DFT results

[rev-vdW-DF2] TeSe2 in P-3m1: E_f = 0.0 eV per atom
[PBEsol] LiLuPdGe in F-43m, #216: E_f = -0.7 eV per atom
[SCAN] Ca2Ag in P-62m, #189 (remark: doubtful: it includes the strain energy of another functional's geometry): E_f = -0.3 eV per atom
[MACE-MPA-0 (machine-learned potential)] Cr2Pt9Cu in I4/mmm, #139, I4/mmm ordered phase, 67% dissimilar pairs: E_f = -0.2 eV per atom
[HSE06] Co3Pt2Cu2 in C2/m (remark: doubtful: it includes the strain energy of another functional's geometry): E_f = -0.2 eV per atom
[PBEsol] Zr4NiPdP2 in Pm, #6: E_f = -1.1 eV per atom
[optB86b-vdW] Ca2VO4 in I4/mmm (remark: doubtful: it includes the strain energy of another functional's geometry): E_f = -3.1 eV per atom
[r²SCAN] ordered Mg0.5Zn0.375Cd0.125Se in C2, #5: E_f = -1.1 eV per atom
[PBEsol] Mg2SiSe4 in Fd-3m: E_f = -0.8 eV per atom
[PBEsol] Zr2PdNiSi4 in Pm: E_f = -0.5 eV per atom
[MACE-MPA-0 (machine-learned potential)] ordered Zr0.5Hf0.5Si0.5Ge0.5 in Pmmm, #47: E_f = -0.5 eV per atom
[r²SCAN] SrPdSi2 in Cmcm: E_f = -0.6 eV per atom
[PET-MAD-S 1.6 (machine-learned potential)] PbHgS2 in P4/mmm, #123: E_f = -0.4 eV per atom
[HSE06] RuPt6Ag3 in P3m1, #156 (remark: doubtful: it includes the strain energy of another functional's geometry): E_f = 0.0 eV per atom
[r²SCAN] TiPd3 in Pmmn, #59: E_f = -0.6 eV per atom; vs lab value: TiPd3 (P63/mmc): formation enthalpy -260 kJ/mol (powder, direct synthesis calorimetry)
[PET-OMAD-S (machine-learned potential)] RbAuH2S2 in Pm, #6: E_f = -0.4 eV per atom
[vdW-DF2] CdAg3 in P6_3/mmc, #194: E_f = 0.0 eV per atom
[SCAN] TlCoF3 in P4/mmm, #123 (remark: doubtful: it includes the strain energy of another functional's geometry): E_f = -2.1 eV per atom
[PBEsol] FeMnO3 in P2_1/m, #11: E_f = -1.3 eV per atom
[r²SCAN] ordered SrMn2Sn0.5Si1.5 in Amm2, #38 (remark: doubtful: it includes the strain energy of another functional's geometry): E_f = -0.3 eV per atom
[SCAN] FePt6Ni in P4/mmm, #123 (remark: doubtful: it includes the strain energy of another functional's geometry): E_f = -0.3 eV per atom
[r2SCAN-L] Ru6CoAu in Pm-3 (remark: doubtful: it includes the strain energy of another functional's geometry): E_f = 0.5 eV per atom
[MS-PBEl] Cr2ZrTi2CP4 in Imm2, #44 (remark: doubtful: it includes the strain energy of another functional's geometry): E_f = -0.6 eV per atom
[GAM] NbCo3Si2 in P4/mmm (remark: doubtful: it includes the strain energy of another functional's geometry): E_f = -0.7 eV per atom